Calculated properties

HfNTa in Pmn2₁, Pmn21-type order, 42% pairs of dissimilar atoms; MACE-MPA-0 (machine-learned potential); transverse speed of sound in a polycrystal 2.600 km/s; elastic Debye temperature 355.4 K
WO3 in Pm-3m; r2SCAN meta-GGA; transverse speed of sound in a polycrystal 4.428 km/s; elastic Debye temperature 613.6 K; vs observed: WO3 (phase not stated): Debye temperature 380 K (1 to 55 K, calorimetric, heat capacity)
AlIn₂N₄Y in P1; PET-OMat-S+D3(BJ) (machine-learned potential); transverse speed of sound in a polycrystal 3.002 km/s; elastic Debye temperature 409.1 K
TiAl3 in Pmm2; DFT (PBEsol); transverse speed of sound in a polycrystal 4.466 km/s; elastic Debye temperature 586.2 K; vs observed: TiAl3 (I4/mmm): Debye temperature 681 K (single crystal, 295 K, from elastic constants, ultrasonic velocities)
AuCs₂CuO₂ in C2/m; r2SCAN meta-GGA; transverse speed of sound in a polycrystal 1.077 km/s; elastic Debye temperature 118.6 K
Al3NPAs in Imm2; DFT (PBEsol); transverse speed of sound in a polycrystal 3.916 km/s; elastic Debye temperature 505.3 K
GaInO₆Sc₂ in R3̄, R3̄-type order, 100% pairs of dissimilar atoms; MACE-MPA-0 (machine-learned potential); transverse speed of sound in a polycrystal 3.640 km/s; elastic Debye temperature 532.8 K
B20 NiSi in P2₁3; DFT (PBE); transverse speed of sound in a polycrystal 2.728 km/s; elastic Debye temperature 405.9 K; vs observed: NiSi (Pnma): Debye temperature 497 K (single crystal, calorimetric, T^3 term of the low-temperature specific heat)